Simulation summary

When SnGeSb4Te8 (space group Cm) is calculated with PBE+D3 (remark: doubtful: it includes the strain energy of another functional's geometry), the formation energy is -0.15 eV/atom.
We ran PBE+D3(BJ) on a two-dimensional (2D) nanosheet of In3Ga3Se4Te2 (space group Cm) (1 layer) and found that its formation energy is -0.36 eV/atom.
We ran LDA on Zn6S5Se (space group P-4m2) and found that its formation energy is -0.90 eV/atom.
When MnCoFe5Ni (space group P4/mmm) is calculated with PET-OMat-S (machine-learned potential), the formation energy is 0.05 eV/atom.
We ran SevenNet-0+D3(BJ) (machine-learned potential) on a two-dimensional (2D) nanosheet of monoclinic gallium telluride (1 layer) and found that its formation energy is -0.24 eV/atom.
When Sn2S3Te (space group P21/m) is calculated with r²SCAN (remark: doubtful: it includes the strain energy of another functional's geometry), the formation energy is -0.35 eV/atom.
We ran RPBE on HfTiO4 (space group P2/c) (remark: doubtful: it includes the strain energy of another functional's geometry) and found that its formation energy is -3.12 eV/atom. As measured, HfTiO4 (orthorhombic alpha-PbO2 type, disordered, Pbcn) has a formation enthalpy of -2034 kJ/mol (powder, 298 K, oxide-melt solution calorimetry with tabulated oxide enthalpies).
We ran PBE+D3(BJ) on BiSbTe3 (space group R-3m) and found that its formation energy is -0.18 eV/atom.
We ran r²SCAN on Bi2NbVO8 (space group I-4m2) and found that its formation energy is -2.19 eV/atom.
When CdMnTe2 (space group P312) is calculated with r²SCAN (remark: not the ground state; doubtful: it includes the strain energy of another functional's geometry), the formation energy is -0.43 eV/atom.
When ilmenite nickel titanate is calculated with PBE, the formation energy is -2.10 eV/atom. As measured, it has a formation enthalpy of -1202.4 kJ/mol (298 K).
When TiSiN2O (space group Cm) is calculated with PBE, the formation energy is -1.71 eV/atom.